crystal & symmetry & case & theory & remark & result & measured \\
\hline
Y$_{4}$MgZnSe$_{8}$ & F$\bar{4}$3m & at 2 GPa & GLLB-SC & - & m$_{e}$* 0.28 mₑ & - \\
Zn6S3SeTe2 & P3m1 & - & GGA-PBE & - & ΔE$_{f}$ -0.62 eV per atom & - \\
PdNi$_{2}$ & I4/mmm & spins alternating (110) planes & GGA-PBE & - & maximum site-projected spin moment 0.342 μ_B; relative energy E$_{rel}$ (FM-initialized state taken as zero) 61.12 meV per Ni atom & - \\
ordered RuGe$_{0.5}$Si$_{0.5}$ & P2$_{1}$ & +1.5% uniaxial strain along [100] & GW (G0W0 from PBEsol) & doubtful: the step to a band edge, which was taken from another method's bands, may not hold here & computed energy gap 0.18 eV & unstrained RuGe0.5Si0.5 (alloy, P213): band gap 0.2 eV (electrical transport) \\